Computed values

Al2Se2S (Cm, No. 8) / mTASK / theoretical direct gap Eg,dir 4.107 eV
BiInF4 (C2/c) / DFT-HSE06 / theoretical direct gap Eg,dir 3.398 eV
AlNbO4 (Cmmm, No. 65), ε_biax = +1% in the (100) plane / DD-r²SCANH / theoretical direct gap Eg,dir 3.705 eV
SrHfF6 (Fm-3m), started as R-3 / DFT-PBEsol / theoretical direct gap Eg,dir 7.352 eV
BaMgBiF (P4/nmm, No. 129), ε_biax = +2% in the (001) plane / r²SCAN+D3(BJ) / theoretical direct gap Eg,dir 1.376 eV [observed: unstrained BaMgBiF (LaOAgS-type (1111) tetragonal, P4/nmm): band gap = 0.9 eV (powder, diffuse reflectance)]
RbNaMgO2 (C2/c), +3% biaxial strain in the (001) plane, other dimensions held / evGW0@r²SCAN / theoretical direct gap Eg,dir 5.004 eV
Ba4SeTe3 (Cmmm, No. 65), using the Pb4SeTe3 cell parameters / GW (G0W0@r²SCAN) / theoretical direct gap Eg,dir 1.813 eV
SeOF2 (P2_1/m, No. 11), at 2 gigapascals / rVV10 / theoretical direct gap Eg,dir 3.547 eV
K2BaMo2O8 (R-3m), +2% uniaxial strain along [1-100], other dimensions held / r²SCAN0 / theoretical direct gap Eg,dir 7.197 eV
GaTaO4 (F-43m, No. 216) / HSE12 / theoretical direct gap Eg,dir 6.845 eV
HgCl2 (P3m1, No. 156), using the HgBr2 cell parameters / rVV10 / theoretical direct gap Eg,dir 1.749 eV [observed: unstrained HgCl2 (Pnma): band gap = 4.4 eV]
InAsO3 (R3m) / DFT-HSE06 / theoretical direct gap Eg,dir 4.936 eV / direction-averaged hole mass mh (harmonic mean) 2.467 m_0